According to DFT-PBEsol, zinc-blende MgSe (F-43m) has an atomic volume of 26.2 Å^3/atom.
In experiments on unstrained Br4K2Pd (P4/mmm), the volume is 33.79 Å³/atom (diffraction). At the DFT (LDA) level, tetragonal Br<sub>4</sub>K<sub>2</sub>Pd (No. 123) (+2% uniaxial strain parallel to [001]) shows an atomic volume of 30.6 Å^3/atom.